Calculated properties

PET-MAD (a learned potential that was trained on r²SCAN), at its own relaxed structure and not DFT's predicts that Au2HfAl [Fm-3m] has a volume of 17.9 Å³ per atom. BLYP predicts that Pt2Si [I4/mmm] has a volume of 16.6 Å³ per atom. In experiments on Pt2Si (I4/mmm), the volume is 15.49 Å³/atom (diffraction). rev-vdW-DF2 predicts that delafossite LaCuO2 [R-3m] has a volume of 18.1 Å³ per atom. Measurements on LaCuO2 (R-3m) find a volume of 18.10 Å³/atom (diffraction). revPBE predicts that antifluorite K2S has a volume of 36.5 Å³ per atom. Experimentally, K2S (Fm-3m) has a volume of 33.65 Å³/atom (diffraction). r²SCAN+D4 gives L12 HfRh3 a volume of 14.9 Å³ per atom. In the lab, it shows a volume of 14.96 Å³/atom (diffraction). r²SCANh predicts that SrMg3SiN4 [I41/a] has a volume of 12.4 Å³ per atom. Experimentally, SrMg3SiN4 (I41/a) has a volume of 12.40 Å³/atom (293 K, diffraction). rev-vdW-DF2 predicts that Ba4Ag3Ge20 [Pm-3n] has a volume of 24.1 Å³ per atom. In the lab, Ba4Ag3Ge20 (Pm-3n) shows a volume of 23.59 Å³/atom (diffraction). GGA-PBEsol gives CeN [Fm-3m] a volume of 15.5 Å³ per atom. Experiment gives CeN (Fm-3m) a volume of 15.73 Å³/atom (diffraction). GGA-PBE predicts that chalcopyrite AgGaSe2 has a volume of 25.8 Å³ per atom. Measurements on it find a volume of 24.42 Å³/atom (diffraction). MS2 predicts that tetragonal TlSe [I4/mcm] has a volume of 28.3 Å³ per atom. In the lab, it shows a volume of 28.02 Å³/atom (diffraction). LAK predicts that rutile SnO2 has a volume of 12.4 Å³ per atom. In experiments on it, the volume is 11.92 Å³/atom (diffraction). rVV10 gives LaOBr [P4/nmm] a volume of 21.9 Å³ per atom. Measurements on it find a volume of 21.31 Å³/atom (diffraction). RPBE gives Li2Mo2O5(SeO3)2 [Pmn21] a volume of 14.8 Å³ per atom. HSE06+D3 predicts that NaYbS2 [R-3m] has a volume of 20.7 Å³ per atom. Experiment gives it a volume of 21.68 Å³/atom (293 K, diffraction). optB86b-vdW gives tongbaite (Cr3C2) a volume of 8.7 Å³ per atom. When it is measured, the volume is 8.98 Å³/atom (diffraction). HSE06 gives ferberite (FeWO4) a volume of 11.3 Å³ per atom. Experiment gives it a volume of 11.66 Å³/atom (diffraction). r²SCAN predicts that B2 TmAu has a volume of 21.8 Å³ per atom. When it is measured, the volume is 21.73 Å³/atom (diffraction). revPBE+D3 predicts that Ca4GdO(BO3)3 [Cm] has a volume of 12.6 Å³ per atom. Experiment gives it a volume of 12.49 Å³/atom (diffraction). rVV10 predicts that cubic CsPbCl3 [Pm-3m] has a volume of 36.6 Å³ per atom. Experiment gives CsPbCl3 (Pm-3m) a volume of 35.22 Å³/atom (diffraction). GGA-PBE gives Eu2ZnGe2OS6 [P-421m] a volume of 22.9 Å³ per atom. revPBE+D3 predicts that LiSn2As2 [R-3m] has a volume of 21.9 Å³ per atom. AM05 predicts that Cr3Si-type V3Ge has a volume of 13.0 Å³ per atom. Measurements on it find a volume of 13.61 Å³/atom (diffraction). vdW-DF2 predicts that Cs2SO4 [Pnma] has a volume of 21.4 Å³ per atom. Experimentally, it has a volume of 20.13 Å³/atom (diffraction). r²SCAN+rVV10 gives zinc-blende InP [F-43m] a volume of 25.5 Å³ per atom. As measured, InP (F-43m) has a volume of 25.41 Å³/atom (diffraction).